Computed values

Task: estimate the PBEsol result for 4H-Ba0.5Sr0.5MnO3 (remark: not the ground state).
Answer: volume 12.1 Å³ per atom

Q: What does MS2 give for ZrO2 [P42/nmc]?
A: The volume is 11.1 Å³ per atom.
As measured, it has a volume of 11.16 Å³/atom (diffraction).

Q: What does PBE give for ordered Ge0.75Si0.25 [P63mc]?
A: The volume is 22.9 Å³ per atom.

Q: What does PBE give for GeSi2N4 [Cc] (-0.8% uniaxial strain along [010])?
A: The volume is 10.3 Å³ per atom.

Q: What does PBEsol give for half-Heusler yttrium platinum bismuth?
A: The volume is 24.5 Å³ per atom.

Q: What does PET-OMAD-S (machine-learned potential) give for SrGeSb [R3]?
A: The volume is 30.2 Å³ per atom.

Task: estimate the PBE result for ordered NiAs0.5Sb0.5 [P-6m2] (at 2 GPa).
Answer: volume 15.9 Å³ per atom

Q: What does AM05 give for face-centered cubic nickel?
A: The volume is 10.3 Å³ per atom.
Experiment gives it a volume of 10.94 Å³/atom (diffraction).

Task: estimate the LDA result for BaAl2HfO6 [R32].
Answer: volume 10.4 Å³ per atom

Task: estimate the r²SCAN result for Ag3Al4 [I4/mmm].
Answer: volume 16.4 Å³ per atom

Q: What does PBE give for In2GaAl3N6 [Cm]?
A: The volume is 12.5 Å³ per atom.

Q: What does rigid-ion Morse (force field) give for Ba2ZrSnO6 [P4/mmm] (-1% uniaxial strain parallel to [001])?
A: The volume is 14.3 Å³ per atom.

Q: What does PBE give for BaMnIrAs2 [I-4m2]?
A: The volume is 21.5 Å³ per atom.

Task: estimate the EAM (force field) result for PdPt [Fd-3m].
Answer: volume 14.7 Å³ per atom

Task: estimate the PBEsol result for VTiSi2 [Cmmm].
Answer: volume 13.5 Å³ per atom

Q: What does r2SCAN+D3(BJ) give for InGaS3 [R-3] (+0.75% uniaxial strain parallel to [0001])?
A: The volume is 20.0 Å³ per atom.

Q: What does rev-vdW-DF2 give for Mg3H4O5 [P-3m1] (+1% uniaxial strain along [1-100])?
A: The volume is 8.4 Å³ per atom.

Q: What does PBE give for Ga2InN3 [P-3m1]?
A: The volume is 10.8 Å³ per atom.

Q: What does optB88-vdW give for ordered ReSe1.5Te0.5 [P3m1]?
A: The volume is 22.7 Å³ per atom.

Task: estimate the PBEsol result for Sc2FeO3S [P-6m2].
Answer: volume 14.3 Å³ per atom

Q: What does MACE-MPA-0 (machine-learned potential) give for AuSbSe2 [C2/m] (remark: doubtful: it relaxed to a cell whose proportions differ from the given one's by over 8%)?
A: The volume is 25.1 Å³ per atom.

Q: What does SevenNet-l3i5 (machine-learned potential) give for W2RuPt [Pmm2]?
A: The volume is 15.3 Å³ per atom.

Task: estimate the MACE-MPA-0 (machine-learned potential) result for CaCdPb [P-62m].
Answer: volume 28.3 Å³ per atom

Q: What does rVV10 give for YBr [P-3m1]?
A: The volume is 30.7 Å³ per atom.